Crystal; Symmetry; System; measured; Theory; Result
TaTe2; -; sheet; -; PBE; minimum optical phonon frequency ω_min at the Γ point (imaginary modes negative) 104.2 cm^-1
CuAlF4; Cmmm; at 2 GPa; -; PBE+D3(BJ); minimum optical phonon frequency ω_min at the Γ point (imaginary modes negative) -51.67 cm^-1
Bi₃Sb₅; Cm; Cm configuration, 58% heteroatomic pairs; -; SevenNet-l3i5 (machine-learned potential); minimum optical phonon frequency ω_min at the Γ point (imaginary modes negative) 31.98 cm^-1
L10 FeNi; -; -; -; PBE; minimum optical phonon frequency ω_min at the Γ point (imaginary modes negative) 201.0 cm^-1
Ge₅Si₃; P3m1; +1.2% strain applied along the [1-100] axis; -; Tersoff (force field); minimum optical phonon frequency ω_min at the Γ point (imaginary modes negative) 72.84 cm^-1
Ge₃Sn; P-3m1; -0.8% biaxial strain parallel to (0001); -; PBE; minimum optical phonon frequency ω_min at the Γ point (imaginary modes negative) 36.78 cm^-1
MnCoNi₆; P4/mmm; -; -; SevenNet-l3i5 (machine-learned potential); minimum optical phonon frequency ω_min at the Γ point (imaginary modes negative) 144.5 cm^-1
Hg₂SSe; P3m1; -; -; revPBE+D3(BJ); minimum optical phonon frequency ω_min at the Γ point (imaginary modes negative) 11.39 cm^-1
wurtzite SiGe; -; +2% biaxial strain parallel to (0001); -; PET-OMat-S (machine-learned potential); minimum optical phonon frequency ω_min at the Γ point (imaginary modes negative) 72.88 cm^-1
hcp palladium; P6₃/mmc; -; -; SevenNet-l3i5 (machine-learned potential); minimum optical phonon frequency ω_min at the Γ point (imaginary modes negative) 83.56 cm^-1
Co2P; Fm-3m; -; -; MACE-MPA-0 (machine-learned potential); minimum optical phonon frequency ω_min at the Γ point (imaginary modes negative) 281.5 cm^-1
GaAlN₂; P3m1; -; Al0.5Ga0.5N (alloy, P63mc): electronic permittivity = 4.4 (film, in the basal plane, infrared ellipsometry); PBEsol; "minimum optical phonon frequency ω_min at the Γ point (imaginary modes negative) 116.2 cm^-1; orientationally averaged electronic relative permittivity εr,∞ 5.133; directionally averaged long-wavelength refractive index 2.266; optical birefringence (extraordinary minus ordinary) 0.040"